| Compound | Symmetry | System | Method | Remark | Result | measured |
|---|---|---|---|---|---|---|
| V7Mo | No. 166 | - | DFT (r2SCAN) | - | bulk modulus 166 GPa | - |
| 3R-TaS2 | R3m | - | vdW-DF3-opt2 | - | sliding barrier ΔE_slide 1.69 meV/Å^2; interlayer slip barrier (harder-to-shear interface if there are two) 1.69 meV/Å^2 | - |
| chalcopyrite cadmium germanium arsenide | - | - | HSE06+D3 | - | magnetic moment 0.0 μB/atom | - |
| Y2ReC2(011) surface | No. 62 | - | DFT (r2SCAN) | - | surface energy per unit area 1.8 J m⁻² | - |
| TiFePd6 | No. 123 | - | DFT (r2SCAN) | - | calculated density 10.56 g/cm3; energy relative to competing phases 2 meV/atom; atomisation energy per atom 4.66 eV/atom; Fermi-level density of states 0.37 per eV per atom | - |
| C2H4O2N2 | No. 14 | - | r2SCAN+rVV10 | - | cell volume per atom 9 Å^3/atom | volume = 9.66 Å³/atom (293 K, diffraction) |
| HfTaSe | No. 129 | - | rVV10 | - | formation energy -0.7 eV/atom | - |
| AgZn18W17N36(201) surface | No. 187 | - | DFT (r2SCAN) | - | surface energy per unit area 1.7 J m⁻² | - |
| Mo2RuB2 | P4/mnc | - | DFT (r2SCAN) | - | calculated electronic band gap 0.0 eV | - |
| β-mercuric sulfide | No. 216 | start: HSE06 | G₀W₀@HSE06 | - | min. E_g^dir (G0W0, HSE06 start) 0.48 eV; minimum direct gap minus fundamental gap (G0W0 on HSE06) 0.00 eV | HgS (F-43m): optical gap = 0.54 eV (film, absorption edge from transmission and reflection) |
| Sr23MgHf4O32 | No. 38 | - | r2SCAN0 | - | formation energy -3.2 eV/atom | - |
| Rb2Ag2HfS4 | C222 | - | r2SCAN+rVV10 | - | shear elastic modulus 14 GPa; elastic modulus (E) 37 GPa | - |
| TbTeBr | No. 59 | - | rev-vdW-DF2 | - | cell volume per atom 35 Å^3/atom | - |
| Tl2CdGeSe4 | No. 121 | - | r2SCAN+rVV10 | - | calculated density 7.01 g/cm3; energy relative to competing phases -21 meV/atom; atomisation energy per atom 3.14 eV/atom | density = 6.995 g/cm³ (tetragonal, calculated from X-ray cell) |
| Mg2ZnO3 | Cmc21 | - | G₀W₀@r2SCAN | - | calculated G0W0 band gap 5.35 eV | - |
| SiAs2Se4 | No. 8 | - | rev-vdW-DF2 | - | calculated density 5.23 g/cm3; energy relative to competing phases 139 meV/atom | - |
| CdNi7C32O32 | No. 146 | - | r2SCAN+rVV10 | - | formation energy -0.6 eV/atom | - |
| tetragonal lead tellurite(100) surface | - | - | r2SCAN+rVV10 | - | ionization potential (IP) 5.9 eV | - |
| Li2CuGa2(0001) surface | No. 166 | - | DFT (r2SCAN) | - | surface energy per unit area 0.5 J m⁻² | - |
| La3Ga4Ge4 | No. 10 | - | r2SCAN+rVV10 | - | formation energy -0.7 eV/atom | - |
| Ga2SiS(110) surface | No. 122 | - | DFT (r2SCAN) | - | surface energy per unit area 0.8 J m⁻² | - |
| MgBe2Se3 | Cmc21 | - | DFT (r2SCAN) | - | calculated electronic band gap 4.0 eV | - |
| Pd2Au3In3 | No. 123 | - | r2SCAN+rVV10 | - | bulk modulus 138 GPa | - |
| ZrTaC2(10-14) surface | No. 166 | - | DFT (r2SCAN) | - | H adsorption energy (r2SCAN) -0.022 eV | - |
| lanthanum fluoride selenide(10-10) surface | No. 194 | - | DFT (r2SCAN) | - | surface energy per unit area 0.6 J m⁻² | - |
| BaZnGe(10-12) surface | No. 194 | - | RPBE | - | E_ad of H using RPBE -0.54 eV | - |
| Cd3O2S | No. 36 | - | hybrid DFT (HSE06) | - | calculated minimum direct band gap 1.46 eV; bandgap calculated with spin–orbit coupling (SOC) 1.46 eV; calculated density 5.90 g/cm3; energy relative to competing phases 26 meV/atom | - |
| ordered CaTe0.2S0.8 | No. 139 | - | hybrid DFT (HSE06) | - | calculated minimum direct band gap 2.66 eV | - |
| Cd31Be8TaTe40 | No. 1 | - | hybrid DFT (HSE06) | - | calculated electronic band gap 0.5 eV | - |
| AgZnInSe3 | No. 20 | neutral vacant Zn site | DFT (r2SCAN) | - | change in total cell magnetization due to one vacancy 0.00 μ_B | - |
| V3B2 | No. 127 | Be interstitial | DFT (r2SCAN) | with one B atom pushed out of its site | lattice volume expansion due to a single beryllium interstitial 11.8 Å³ | - |
| La3Mg3Ru2 | No. 123 | - | r2SCAN+rVV10 | - | calculated density 5.82 g/cm3; energy relative to competing phases 107 meV/atom; atomisation energy per atom 4.05 eV/atom; Fermi-level density of states 0.48 per eV per atom | - |